| compound | space group | case | functional | remark | theoretical smallest direct gap [eV] | lab value |
|---|---|---|---|---|---|---|
| tetragonal Cu2CdTiS4 | I-42m, no. 121 | (100) slab, 8.2 Å thick layer | DFT-r2SCAN | - | 0.850 | - |
| MgZnSe2 | R3m | (11-20) surface, 4.1 Å film | DFT (LDA) | - | 2.657 | - |
| monoclinic ordered Hf0.5Zr0.5O2 | P21, no. 4 | (100) slab, 5.1 Å thick layer | DFT-PBEsol | - | 3.490 | - |
| rhombohedral PbZnSe2 | R3m, no. 160 | two-dimensional (2D) nanosheet, 2-layer | HSE03 | - | 1.558 | - |
| baddeleyite-type TaNO | - | - | PBE0@PBE | - | 4.186 | smallest direct gap = 2.67 eV (powder, optical) |
| tetragonal Li2ClF | P4/mmm, no. 123 | (110) slab, 9.5 Å thick layer | PBEsol+D3(BJ) | doubtful: the cells may differ in a second way, such as a distortion that only some of them made, so their differences needn't come from the stated change | 7.067 | - |
| monoclinic ordered Na0.5Li0.5SbSe2 | Cm, no. 8 | (010) slab, 5.7 Å thick layer | HSE06@PBE | - | 1.074 | - |
| orthorhombic In2GaAs3 | Imm2, no. 44 | (100) slab, 8.4 Å thick layer | PBE+D3 | - | 0.979 | - |
| trigonal ordered Ga0.75Al0.25As | P3m1, no. 156 | (11-20) slab, 10.0 Å thick layer | WC | - | 1.469 | Ga0.75Al0.25As (alloy, F-43m): band gap = 1.81 eV (film, 300 K, direct, reflectivity) |
| orthorhombic ordered Ga0.2Al0.8P | Imm2, no. 44 | (100) slab, 7.8 Å thick layer | DFT-r2SCAN | - | 1.792 | - |
| trigonal ordered Ga0.5Al0.5N | P3m1, no. 156 | - | DFT (LDA) | - | 2.687 | - |
| layered hexagonal AlN | P63/mmc | (0001) surface, 18.8 Å film | HSE06@PBE | - | 4.260 | AlN (F-43m): smallest direct gap = 5.93 eV (film, spectroscopic ellipsometry) |
| trigonal ordered In0.5Al0.5P0.5As0.5 | P3m1, no. 156 | (11-20) slab, 8.2 Å thick layer | WC | - | 1.774 | - |
| LiAlS2 | R3m | (11-20) surface, 3.8 Å film | PBE+D4 | - | 3.618 | - |
| monoclinic CuP2 | P21/c, no. 14 | - | GLLB-SC | - | 1.559 | - |
| rhombohedral CsBiF6 | R-3, no. 148 | (11-20) slab, 8.0 Å thick layer | HSE06@PBE | - | 5.583 | - |
| trigonal ordered AlAs0.5Sb0.5 | P3m1, no. 156 | - | HSEsol | - | 0.893 | - |
| orthorhombic SnSi2Ge3 | Imm2, no. 44 | - | PBE0@PBE | - | 1.844 | - |
| rhombohedral PbMgSeTe | R3m, no. 160 | - | DFT-HSE06 | - | 1.432 | - |
| Ruddlesden-Popper Ba2PbO4 | I4/mmm | (001) surface, 6.6 Å film | HSE06@PBE | - | 3.274 | - |
| Sc2AlN3 | - | film with its surfaces parallel to the (10-10) planes, approximately 8 Å thick, {211} in cubic notation, with yttrium replacing the outermost scandium | DFT-HSE06 | - | 1.174 | - |
| rutile GeO2 | P42/mnm | - | PBE+D3 | - | 1.600 | band gap = 4.68 eV (rutile) |
| tetragonal BaZn2P2 | I4/mmm, no. 139 | (101) slab, 7.6 Å thick layer | revPBE | - | 0.837 | - |
| monoclinic W2MoS6 | Cm, no. 8 | two-dimensional (2D) nanosheet, 3-layer | PBE+D3(BJ) | - | 1.445 | - |